First-principles data

PET-OMat-S (machine-learned potential) predicts that PbSnSSe in R3m has a formation energy per atom of -0.49 eV atom⁻¹. GGA-PBE predicts that Y₂Hf₂ZrTi₃ in Fmm2 has a theoretical band gap of 0.00 eV. r²SCAN predicts that a (010)-oriented alpha-CdP₂ surface (11.0 Å thick layer) has an IP of 4.93 eV. r²SCAN predicts that a neutral As vacancy (site 1 of 2) in MgSiAs2O8 in Amm2 (24-atom cell) has a total spin magnetic moment of the cell of 3.001 μ_B and a largest single-site spin moment (m_max) of 0.805 μ_B. GGA-PBEsol gives SiGe₃N₄O₂ in P1 a low-frequency dielectric constant of 7.2. r²SCAN predicts that the Hᵢ⁰ defect in Li₂TaNbO₆ in R3 (cell size N_atoms = 40) has a total spin magnetic moment of the cell of 1 μ_B and a largest single-site spin moment (m_max) of 0.301 μ_B. HSE06@PBE predicts that a slab model of the (110) surface of LiZnN (slab thickness of about 10 Å) has a theoretical Eg (direct) of 1.487 eV. HSE06@PBE predicts that NaLi₃C₂O₆ in C2/m has a theoretical band gap of 5.77 eV. GGA-PBE predicts that the In_Sn defect (next to 3 Ge and 1 Sn) in Sn₂SiGe₃ in P3m1 (1 out of 12) has a substitution energy of -0.11 eV. GGA-PBE gives CsRbGa₂S₄ in C2 a bulk modulus B0 of 14 GPa. GGA-PBE gives Zn5SSe2Te2 in Cm a formation energy per atom of -0.60 eV atom⁻¹. HSE gives Al₂SeS in P6̄m2 a theoretical largest gap near EF of 1.912 eV and a theoretical energy gap between occupied and unoccupied states of 1.912 eV. r²SCAN gives Zn₂SO in P4/mmm a theoretical band gap of 0.21 eV. In experiments on ZnO0.5S0.5 (alloy), the band gap is 2.6 eV (films by pulsed laser deposition and ALD). PW91 gives a neutral F interstitial in Ga3As2Sb in P3m1 (36-atom cell, from the pure elements) (remark: doubtful: it includes the strain energy of another functional's geometry) an energy of formation of -2.41 eV. DFT-LDA predicts that an isolated sheet of orthorhombic GeS in Pnma (thickness 1 layer) has an IP of 5.22 eV. Experiment gives GeS (orthorhombic layered, Pnma) an ionisation energy of 5.74 eV (XPS). r²SCAN gives the V_Sn⁰ defect in romarchite (SnO) ((001) biaxial strain ε = +0.5%, 32-atom cell, O-rich limit) (remark: doubtful: it includes the strain energy of another functional's geometry) an energy of formation of -0.93 eV. DFT-LDA gives the S_N defect in WC-type NbN (25% S-doped) a density of states N(E) averaged over approximately EF ± 0.4 eV of 0.266 states/eV per atom. GLLB-SC gives As₄S₄TeSe in Imm2 a theoretical band gap of 2.54 eV. PW91 predicts that the V_B⁰ defect (site 2 of 4) in AlB₄P₅ in Cm (30-atom host supercell, chemical potentials taken from the elemental phases) (remark: doubtful: it includes the strain energy of another functional's geometry) has an energy of formation of 2.92 eV. r2SCAN+SOC gives the (11-20) surface of AuInSn in R-3m (9.3 Å film) (remark: doubtful: it includes the strain energy of another functional's geometry) an E_surf of 0.54 J/m^2. GGA-PBE predicts that a (112̄0)-oriented wurtzite InN surface in P6₃mc (7.2 Å thick layer) has an IP of 5.33 eV. DFT-LDA predicts that rutile-type MoO₂ has a density of states N(E) averaged over approximately EF ± 0.2 eV of 0.297 states/eV per atom. HSE gives Sr₃AsCl₃ in Pm3̄m a theoretical largest gap near EF of 2.358 eV and a theoretical energy gap between occupied and unoccupied states of 2.358 eV. MACE-MPA-0 (machine-learned potential) gives the Ga_Si defect (next to 1 Co, 6 Ni and 6 Si) in CoNi₃Si₄ in R3 (1 out of 16) a substitution energy of 0.10 eV.